PBE0 gives V substituting for Ti in TiSiO4 [Cmmm] (1 in 4) a calculated widest DOS gap near the Fermi level EF of 3.399 eV, a calculated E_LUMO − E_HOMO of 3.399 eV, a net spin magnetization integrated over the cell of 1 Bohr magnetons and a max. atomic spin moment ms of 0.939 Bohr magnetons.
As measured, MnO (Fm-3m) has a band gap of 3.9 eV. AM05 predicts that manganous oxide [R-3m] has a calculated widest DOS gap near the Fermi level EF of 0.798 eV and a calculated E_LUMO − E_HOMO of 0.798 eV.
LDA predicts that a neutral oxygen interstitial in ordered Sn0.75Si0.25O2 [Cmmm] (supercell of 24 atoms) has a calculated widest DOS gap near the Fermi level EF of 1.436 eV and a calculated E_LUMO − E_HOMO of 1.436 eV.
RPBE predicts that neutral boron on the phosphorus site (site 2 of 4) in ordered Al0.5Ga0.5BP2 [P3m1] (supercell of 32 atoms) (remark: doubtful) has a calculated widest DOS gap near the Fermi level EF of 0.240 eV and a calculated E_LUMO − E_HOMO of 0.000 eV.
HSE06@PBE gives sodium tetrahydridogallate [Cmcm] a calculated widest DOS gap near the Fermi level EF of 5.824 eV and a calculated E_LUMO − E_HOMO of 5.824 eV.
HSE06@PBE predicts that a substitutional carbon impurity at the nitrogen site (site 5 of 8) in ordered Ge0.5Si2.5N4 [Pm] (C doping level: 12.5%) has a calculated widest DOS gap near the Fermi level EF of 2.526 eV, a calculated E_LUMO − E_HOMO of 1.510 eV, a net spin magnetization integrated over the cell of 1 Bohr magnetons and a max. atomic spin moment ms of 0.223 Bohr magnetons.
PBE gives a substitutional hafnium impurity at the scandium site in scandium orthoaluminate perovskite [Pnma] (Hf doping level: 12.5%) a calculated widest DOS gap near the Fermi level EF of 4.605 eV and a calculated E_LUMO − E_HOMO of 0.000 eV.
Experiment gives SiO2 (P42/mnm) an optical gap of 8.75 eV (single crystal, 290 K, optical absorption threshold). PBE0@PBE predicts that stishovite (silicon(IV) oxide) [P42/mnm] has a calculated widest DOS gap near the Fermi level EF of 8.256 eV and a calculated E_LUMO − E_HOMO of 8.256 eV.
r2SCAN0 gives Sc3InGa2N6 (scandium indium gallium nitride) [Cm] a calculated widest DOS gap near the Fermi level EF of 3.601 eV and a calculated E_LUMO − E_HOMO of 3.601 eV.
PBE0@PBE predicts that ordered Sn0.5Ge0.5O2 [Pmn21] has a calculated widest DOS gap near the Fermi level EF of 3.237 eV and a calculated E_LUMO − E_HOMO of 3.237 eV.
HSE06@PBE predicts that Mg5ZnO6 (magnesium zinc oxide) [C2/m] has a calculated widest DOS gap near the Fermi level EF of 5.332 eV and a calculated E_LUMO − E_HOMO of 5.332 eV.
When Hf3 S5 Se1 (alloy, P-3m1) is measured, the band gap is 1.73 eV (300 K, optical absorption edge). r2SCAN+rVV10 predicts that Hf3 S5 Se1 [P3m1] has a calculated widest DOS gap near the Fermi level EF of 0.756 eV and a calculated E_LUMO − E_HOMO of 0.756 eV.
revPBE gives ordered Ga0.2Al0.8P [I-4] a calculated widest DOS gap near the Fermi level EF of 1.709 eV and a calculated E_LUMO − E_HOMO of 1.709 eV.
PBE predicts that Ba substituting for La (site 1 of 3) in Cs3La3Si2I4 [Cc] (1 in 6) has a calculated widest DOS gap near the Fermi level EF of 0.545 eV and a calculated E_LUMO − E_HOMO of 0.043 eV.
PBE0 predicts that a substitutional selenium impurity at the sulfur site (next to 3 Hf) in HfSnS4 (hafnium tin sulfide) [P-3m1] (1 out of 16) has a calculated widest DOS gap near the Fermi level EF of 2.309 eV and a calculated E_LUMO − E_HOMO of 2.309 eV.
HSEsol predicts that neutral germanium on the titanium site (site 2 of 2) in Ge1 O8 Ti2 Zr1 [Pm] (supercell of 24 atoms) has a calculated widest DOS gap near the Fermi level EF of 4.756 eV and a calculated E_LUMO − E_HOMO of 4.756 eV.
As measured, undoped In0.5Ga0.5P (R3m) has a band gap of 1.8 eV (spontaneously ordered sample, approximate value). r2SCAN+D3(BJ) gives a substitutional mercury impurity at the indium site in CuPt-type In0.5Ga0.5P (1 out of 7) a calculated widest DOS gap near the Fermi level EF of 1.034 eV and a calculated E_LUMO − E_HOMO of 0.000 eV.
HSEsol gives a neutral missing scandium atom (site 3 of 3) in ordered YSc1.5In0.5N3 [Pm] (supercell of 36 atoms) (remark: doubtful: the moment doesn't fit the electron count, so bands are partly filled on this k-mesh) a calculated widest DOS gap near the Fermi level EF of 1.976 eV, a calculated E_LUMO − E_HOMO of 0.000 eV, a net spin magnetization integrated over the cell of 2.75 Bohr magnetons and a max. atomic spin moment ms of 0.581 Bohr magnetons.
AM05 gives Na4HgP2 [R-3m] a calculated widest DOS gap near the Fermi level EF of 0.993 eV and a calculated E_LUMO − E_HOMO of 0.993 eV.
PBE+D3(BJ) predicts that a neutral H interstitial in W4SSe7 [P3m1] (36-atom cell) has a calculated widest DOS gap near the Fermi level EF of 0.224 eV and a calculated E_LUMO − E_HOMO of 0.000 eV.
PBEsol gives a substitutional titanium impurity at the yttrium site (site 2 of 2) in Y2Sc2InN5 (yttrium scandium indium nitride) [R3m] (Ti doping level: 12.5%) a calculated widest DOS gap near the Fermi level EF of 0.523 eV and a calculated E_LUMO − E_HOMO of 0.000 eV.
PBE+D3(BJ) gives ordered In0.75Ga0.25Se0.75S0.25 [P3m1] (biaxially strained by -1.5% in the ordered crystal's own (0001) plane) a calculated widest DOS gap near the Fermi level EF of 0.768 eV and a calculated E_LUMO − E_HOMO of 0.768 eV.
r2SCAN+D3(BJ) predicts that a substitutional phosphorus impurity at the tin site in half-Heusler ZrPdSn (1 out of 8) has a calculated widest DOS gap near the Fermi level EF of 0.586 eV and a calculated E_LUMO − E_HOMO of 0.000 eV.
Experiment gives ZnSnO3 (R-3) an optical gap of 3.7 eV (at an unstated temperature, by optical absorption). B3LYP+D3(BJ) gives ZnSnO3 [P2/c] a calculated widest DOS gap near the Fermi level EF of 1.051 eV and a calculated E_LUMO − E_HOMO of 1.051 eV.